Simulation summary

| Formula | Space group | System | Theory | Remark | Result | measured |
|---|---|---|---|---|---|---|
| In4GaAlSb6 | C2 | Cd substituting for In (site 2 of 4), 1 in 12 | r2SCAN+rVV10+SOC | doubtful: it includes the strain energy of another functional's geometry | substitution energy 0.06 eV | - |
| Cu3Mo2O9 | P-1 | - | r2SCAN | - | maximum local spin moment 0.690 μ_B | Cu3Mo2O9 (monoclinic P2_1/m, P21/m): ordered moment 0.5 μB (for Cu, 1.6 K, neutron powder diffraction) |
| HfIrSn | F-43m | - | vdW-DF-cx | - | calculated E_gap 0.00 eV | - |
| Hf3S3Se2Te | P3m1 | - | r2SCAN | doubtful | DOS within ~0.4 eV of EF 0.153 states/eV per atom | - |
| Rb2CdZn2S4 | C2/m | - | HSE06 | - | atomic volume 24.8 Å³/atom | - |
| (100)-oriented InGa2As3 surface | C2 | 12.3 Å thick | SG4 | doubtful: it includes the strain energy of another functional's geometry | specific surface energy 0.58 J m-2 | - |
| VPd2Ag | P4/mmm | - | OFR2 | - | DOS within ~0.2 eV of EF 0.941 states/eV per atom; average Fermi velocity 3.327 10⁵ m/s | - |
| pyrochlore Y2V2O7 | - | substitutional Zn on the vanadium site, 1/8 substitution | HSE06 | - | total spin moment per cell 5 μ_B; maximum local spin moment 0.866 μ_B | - |
| (101)-oriented LaNi4Si2 surface | I4/mcm | 5.1 Å thick | LDA | - | work function Φ 3.58 eV | - |
| (100)-oriented TmNi2P2 surface | I4/mmm | 3.8 Å thick | PBEsol | - | specific surface energy 1.63 J m-2 | - |
| ScHf4N4 | I4/m | - | r2SCAN | - | formation enthalpy -1.76 eV/atom | - |
| SrZrPt2 | - | (110)-oriented film, ~10 Å thick, indexed on the ordered crystal's axes, outermost Sr replaced by La | HSE06 | - | DOS within ~0.2 eV of EF 0.419 states/eV per atom | - |
| Ag4CdHgBr8 | Amm2 | - | r2SCAN | - | formation enthalpy -0.67 eV/atom | - |
| Pt7Ag | Fm-3m | neutral missing Pt atom (next to 2 Ag and 10 Pt), Ag-rich environment, 32 atoms per supercell | optB86b-vdW | doubtful: it includes the strain energy of another functional's geometry | E_form 1.29 eV | - |
| FePt4Ni3 | P4mm | neutral Fe-on-Pt antisite (next to 4 Fe, 4 Ni and 4 Pt), 32 atoms per supercell, pure elements as reference | PET-OMat-S (machine-learned potential) | - | E_form 0.00 eV | - |
| wurtzite magnesium telluride | - | substitutional Ti on the Mg site, 1/24 substitution | r2SCAN+rVV10 | - | total spin moment per cell 2 μ_B; maximum local spin moment 1.700 μ_B | - |